SnSi2 (100) surface (I-4m2), H-passivated thin film, t = 8.2 Å by DFT-PBEsol -> electron affinity χ 3.75 eV
As2S3, isolated sheet by DFT-HSE06 -> electron affinity χ 3.48 eV
GeSc2Te4 (100) surface (I-4m2), 5.8 Å thick by DFT-HSE06 -> electron affinity χ 3.85 eV
Sn3GeS2Se6, sheet by DFT-r2SCAN (remark: doubtful) -> electron affinity χ 5.43 eV
In4GaP5 (100) surface (Imm2), 6.1 Å thick by DFT-PBEsol -> electron affinity χ 4.72 eV
WMoO6 (Pm), sheet, 2 layers by rev-vdW-DF2 (remark: doubtful) -> electron affinity χ 7.12 eV
SrC2-I (110) surface, 5.8 Å thick by DFT-r2SCAN -> electron affinity χ 2.51 eV
In3P2Sb (P3m1), (11-20) surface, 4.3 Å film by DFT-PBEsol -> electron affinity χ 3.64 eV
ZrPtS2Se2 (Pm), isolated sheet, 1-layer by DFT (LDA) (remark: doubtful) -> electron affinity χ 5.23 eV
molybdomenite (PbSeO3), (001) surface, 12.8 Å thick by HSE06@PBE -> electron affinity χ 2.30 eV
InGaN2 (I-42d), (110) surface, 3.4 Å film by DFT-PBE -> electron affinity χ 4.12 eV
CsSbF6 (R-3), (11-20) surface, 4.1 Å film by HSE06@PBE -> electron affinity χ 3.43 eV
InGaSSe (P3m1), isolated sheet, 2 ML by PBE+D3(BJ) (remark: doubtful) -> electron affinity χ 4.16 eV
wurtzite CdTe (10-10) surface, 4.0 Å thick by DFT-r2SCAN -> electron affinity χ 3.40 eV [measured: CdTe (F-43m): electron affinity 4.28 eV]
2H-CuInO2 (11-20) surface, 8.3 Å thick by PBE+D4 -> electron affinity χ 4.30 eV
HfO2, (001) surface slab, about 8 Å thick, with sulfur in place of the outermost oxygen by DFT-HSE06 -> electron affinity χ 4.65 eV
Sn5S9Se (Cm), sheet, 2 layers by DFT (LDA) (remark: doubtful) -> electron affinity χ 5.48 eV
Sc2Te3 (R-3m), isolated sheet, 3 ML by DFT-HSE06 -> electron affinity χ 4.60 eV
GaN (10-10) surface, 8.3 Å thick by PBE+D4 -> electron affinity χ 3.98 eV [measured: electron affinity 4.06 eV ((10-10) face, scanning tunnelling spectroscopy in vacuum)]
AuInTe2 (11-20) surface (P3m1), 6.8 Å thick by DFT-PBEsol -> electron affinity χ 4.48 eV
Zr2SnPtS8 (C2/m), isolated sheet, 1-layer by DFT-HSE06 -> electron affinity χ 5.15 eV
CaCd2P2 (11-20) surface (P-3m1), 4.3 Å thick by DFT-r2SCAN -> electron affinity χ 3.35 eV
Sn2Se3S, isolated sheet by DFT-PBE -> electron affinity χ 5.21 eV
HfSn2Se6 (C2/m), sheet, 2 layers by HSE06@PBE -> electron affinity χ 5.36 eV